Within r2SCAN, the (111) surface of MgTaZn6 in Fm-3m is found to have a surface energy of 1.40 J/m2.

ordered Mg₀.₅Zn₀.₅O in #33 was studied in r²SCAN, without spin-orbit coupling, over all directions, where its CBM effective mass equals 0.32 m_e.

Sr₄Ce₄O₁₁(O₂) in #6 was studied in r2SCAN, where its average volume per atom equals 15.6 Å³/atom.

Within r2SCAN, Li2HgGeO4 in Pmn21 is found to have a ρ of 6.15 g cm⁻³, an energy relative to the most stable decomposition products of 12 meV atom⁻¹ and an E_coh of 4.05 eV/atom.

BiNb₃O₉ in #11 was studied in HSE06, where its calculated VBM–CBM gap equals 3.42 eV.

KMo₂O₄F₅ in #62 was studied in HSE06+D3, where its E_form equals -2.37 eV/atom.

Within r²SCAN+rVV10, the (111) Cs₆Pb₅InBr₁₈ surface in #2 (remark: may be polar) is found to have a surface energy of 0.29 J/m2.

The (010) surface of Sc2V3O8 in P-1 was studied in r²SCAN+U, where its cation-site H₂O adsorption energy equals -1.36 eV, its cation-site NH₃ adsorption energy equals -1.48 eV and its ΔΔE_ads(H₂O − NH₃) at a metal/metalloid ion site equals 0.11 eV.

Within r²SCAN+rVV10, the (101̄1) In₂PbP₂ surface in #194 is found to have an electron work function of 3.86 eV.

Within r²SCAN+rVV10, Cs2Te2 in Pbam is found to have a ρ of 4.94 g cm⁻³ and an E_coh of 2.74 eV/atom.

the (101̄1) AlB2-type zirconium diboride surface was studied in r2SCAN, where its surface energy equals 2.94 J/m2.

Within HSE06, InGaS₃ in #58 is found to have a calculated Eg (direct) of 2.88 eV. When InGaS3 (P61) is measured, the band gap is 2.73 eV (imaging spectroscopic ellipsometry).

the (010) Nb₂MoO₈ surface in #8 was studied in r2SCAN, where its surface energy equals 0.84 J/m2.

Within r2SCAN, full-Heusler Ni₂NbSn is found to have an average volume per atom of 14.5 Å³/atom. Experimentally, it has a volume of 14.58 Å³/atom (diffraction).

Ti7N8 in Fmm2 was studied in r2SCAN, where its E_form equals -1.80 eV/atom.

Sb₂O(SO₄)(TeO₃) in #2 was studied in r2SCAN, where its bulk modulus B0 equals 39 GPa.